Simulation summary

Formula	Symmetry	System	Method	Remark	Result	lab value
GaPSr	Pnma	-	r2SCAN meta-GGA	-	volume 24.3 Å^3/atom	-
Ca₂N₂Pb	P4₂/mbc	(001) surface plane	r2SCAN meta-GGA	-	E_surf 0.40 J m-2	-
In₃SbTe₂	Immm	(103) surface plane	RPBE	-	E_surf 0.12 J m-2	-
Pt₅Pu	P6/mmm	-	r2SCAN meta-GGA	-	maximum atomic magnetic moment μ_max 4.85 μB; net magnetization 0.00 T; absolute value of the spin polarization at EF 0.00 %; energy advantage of parallel spin alignment over the best alternative arrangement -7 meV per magnetic atom	-
FeCoGa4	I4/mmm	-	r2SCAN meta-GGA	-	bulk elastic modulus 110 GPa	-
Ba2CdAs2	Cmc21	(130) surface	r2SCAN meta-GGA	-	E_surf 0.56 J m-2	-
Mg2NbN3	C2/c	-	HSE06 hybrid DFT	-	calculated minimum vertical gap between the valence and conduction bands 3.02 eV; calculated E_gap with SO coupling 2.31 eV	-
K₃Rb₃Se₁₃Sn₃Zn₄	R3m	(101̄1) surface plane	r2SCAN+rVV10	-	E_surf 0.25 J m-2	-
N₃Sc₂Zr	Immm	-	r2SCAN meta-GGA	-	elongation of the equilibrium crystal habit 1.01; Wulff shape flatness 1.001; Wulff-averaged surface energy 1.48 J m-2; formation energy ΔEf for a 5 nm crystallite -1.986 eV atom⁻¹; ECS sphericity 0.81	-
CsCuZrS3	Cmcm	-	r2SCAN+rVV10	-	enthalpy of formation -1.52 eV atom⁻¹	-
Mg₂O₃Zn	Immm	-	r2SCAN meta-GGA	or more	minimum interband spacing to the next-higher band over near-edge electron states 5.00 eV; vertical energy gap from the conduction band edge to the next band up 5.00 eV	-
NdNiRu	Imma	(013) surface plane	r2SCAN meta-GGA	-	E_surf 1.56 J m-2	-
Bi₅Cd₂In	C2/m	(011) surface plane	RPBE	perhaps lowered by a distortion	E_surf 0.08 J m-2	-
BGeLaO₅	P3₁	-	r2SCAN+rVV10	-	magnetic moment 0.00 Bohr magnetons per atom	-
CdN₂Si	Pna2₁	-	r2SCAN+rVV10	-	bulk elastic modulus 194 GPa	-
BeN₄Si₂Zn	I4̄	start: r²SCAN	G0W0 from r2SCAN	-	minimum direct band gap Eg (G0W0 on r2SCAN) 5.67 eV; energy difference between the lowest direct and fundamental quasiparticle gaps (G₀W₀, r²SCAN starting point) 0.19 eV	-
LaSbOTe2	P4/nmm	-	optB86b-vdW	-	crystallographic density Dx 6.31 g/cc; energy above the convex hull of competing phases 57 meV per atom	-
orthorhombic perovskite O₃SrZr	Pnma	(001) surface plane	the study of adsorption in HSE06 (starting from r2SCAN's structures)	-	ΔE_H* (HSE06) 0.85 eV	-
Ti	Fm-3m	-	r2SCAN meta-GGA	the magnetic order is undecided	maximum atomic magnetic moment μ_max 0.37 μB; net magnetization 0.00 T; absolute value of the spin polarization at EF 0.00 %; energy advantage of parallel spin alignment over the best alternative arrangement -1 meV per magnetic atom	-
Cu8GeSe6	Pmn21	-	HSE06 hybrid DFT	-	volume 18.6 Å^3/atom	-
Ti5Al11	P4mm	-	r2SCAN meta-GGA	-	G 91 GPa; Young's modulus of elasticity 216 GPa	-
Ag₂BiCsS₃	P2₁/c	(100) surface plane	r2SCAN meta-GGA	-	ionisation energy 5.19 eV	-
Cu₃PSe₄	I4̄2m	-	r2SCAN+rVV10	-	volume 20.2 Å^3/atom	Cu3PSe4 (Pmn21): volume 20.45 Å³/atom (diffraction)
Cu₈Ge	I4/mmm	(100) surface plane	DFT (PBEsol)	-	vacuum work function 4.73 eV	-